Simulation summary

- LaFeO3 (Imma): PBEsol N(E) within ~0.4 eV of EF 0.489 states/eV per atom, spin polarization near the Fermi level -62.59 %, maximum site-projected spin moment 2.558 μB [expt.: LaFeO3 (Pnma): ordered moment = 4.65 μB (for Fe, 43 K, neutron powder diffraction)]
- Nb3Al3C5 (P63/mmc): PBEsol N(E) within ~0.4 eV of EF 0.300 states/eV per atom
- KMo2O4 (Fd-3m): SCAN (remark: not the ground state; doubtful) N(E) within ~0.4 eV of EF 0.416 states/eV per atom, spin polarization near the Fermi level 96.76 %
- Hg-1223 (HgBa2Ca2Cu3O8): PBE (remark: doubtful: the average over energy may be far from the value at the Fermi level itself, and can even change the other way) N(E) within ~0.4 eV of EF 0.150 states/eV per atom
- Co3NiSi8 (C2/m, #12): r²SCAN N(E) within ~0.4 eV of EF 0.248 states/eV per atom
- Pb9Si2C5 (Pm, #6): PBEsol N(E) within ~0.4 eV of EF 0.400 states/eV per atom
- Sc2TeSe (P3m1, #156): optB88-vdW N(E) within ~0.4 eV of EF 0.601 states/eV per atom
- BaVO2S (Pmm2, #25), ↑↓↑↓ spin stacking of (001) planes: r²SCAN+rVV10 N(E) within ~0.4 eV of EF 0.277 states/eV per atom, maximum site-projected spin moment 0.994 μB